Task: estimate the vdW-DF3-opt1 result for CrWCu8 (P2/m).
Answer: density of states within about 0.4 eV of the Fermi level 0.542 states/eV per atom

Q: What does MACE-MPA-0 (machine-learned potential) give for NaSiH (#11)?
A: The lowest optical phonon at the zone centre (negative if imaginary) is 115.3 cm⁻¹.

Task: estimate the MS0 result for LuCuCd (#194).
Answer: volume 19.4 Å³ per atom

Task: estimate the DFT-r2SCAN result for Na2Hf3ZrN6 (Cm).
Answer: mean electronic relative permittivity 6.909 and long-wavelength refractive index (mean over directions) 2.629

Task: estimate the PET-OMat-S (machine-learned potential) result for Ga2In5P7 (#44).
Answer: formation energy -0.27 eV per atom

Q: What does DFT-r2SCAN give for WNi (#123) (with the lattice vectors of WIr)?
A: The mean distance to the nearest neighbour is 2.766 Å and the mean distance from the Ni site to its 12 nearest neighbours is 2.766 Å.

Task: estimate the DFT-r2SCAN result for alpha-VIr (#65) (+1.2% strain applied along the [010] axis).
Answer: lattice constant a 5.713 Å, lattice constant b 6.809 Å, lattice constant c 2.803 Å, density 14.81 g/cm³, mean distance to the nearest neighbour 2.489 Å and shortest distance from Ir to its first shell of neighbours 2.649 Å
Experiment gives VIr (Cmmm) a = 5.791, b = 6.756, c = 2.796 Å (diffraction, on the paper's own axes).

Task: estimate the DFT-r2SCAN result for Cd4ZnSeTe4 (I-4m2) (-2.25% biaxial strain in the (001) plane, other dimensions held).
Answer: lowest optical phonon at the zone centre (negative if imaginary) 26.10 cm⁻¹

Task: estimate the DFT-PBEsol result for BaCaGa4O8 (Imm2) (at 5 GPa).
Answer: computed smallest direct gap 3.227 eV

Task: estimate the vdW-DF-cx result for Ru3NbN4 (#221) (remark: doubtful).
Answer: magnetic moment 0.00 μB per atom

Task: estimate the PET-OMAD-S (machine-learned potential) result for Ir2Au5 (#12).
Answer: formation energy 0.30 eV per atom

Q: What does DFT-HSE06 give for Zn3Hg3SeTe5 (#25)?
A: The computed band gap is 0.77 eV.

Q: What does DFT-HSE06 give for YLuV2Se8 (I-4)?
A: The computed smallest direct gap is 0.877 eV.

Task: estimate the DFT-PBEsol result for KHO (#36).
Answer: computed band gap 3.89 eV

Q: What does optB88-vdW give for RbK3Br4F4 (#38)?
A: The formation energy is -2.24 eV per atom.

Task: estimate the DFT-r2SCAN result for SnZrI6 (R-3) (remark: without LO-TO splitting).
Answer: highest zone-center phonon 159 cm⁻¹

Task: estimate the DFT-PBEsol result for GaAlB2N4 (#8) ((100) biaxial strain, ε = -1.6%).
Answer: volume 8.1 Å³ per atom

Q: What does BEEF-vdW give for VPSe (Immm)?
A: The volume is 15.6 Å³ per atom.

Q: What does DFT-HSE06 give for MgZr2Au3 (#123)?
A: The formation energy is -0.53 eV per atom.

Task: estimate the EAM (force field) result for TaTiMo10 (#12).
Answer: bulk modulus 242 GPa

Task: estimate the SOGGA result for TiSnSe4 (#17).
Answer: electron effective mass 0.36 electron masses

Q: What does DFT-r2SCAN give for SrLuAgSe3 (#63) (remark: without LO-TO splitting)?
A: The highest zone-center phonon is 189 cm⁻¹.

Q: What does DFT-PBEsol give for Pd3Hf (#221)?
A: The shear modulus (Hill average) is 96.09 GPa, the Young's modulus (Hill average) is 249.6 GPa, the elastic constant C11 is 305.6 GPa, the elastic constant C12 is 157.1 GPa, the elastic constant C44 is 114.2 GPa and the highest zone-centre vibration of the computed cell is 230.1 cm⁻¹.

Task: estimate the DFT-r2SCAN result for HfZr2Co3Zn3In3 (Imm2) (+1.5% biaxial strain in the (001) plane).
Answer: volume 16.2 Å³ per atom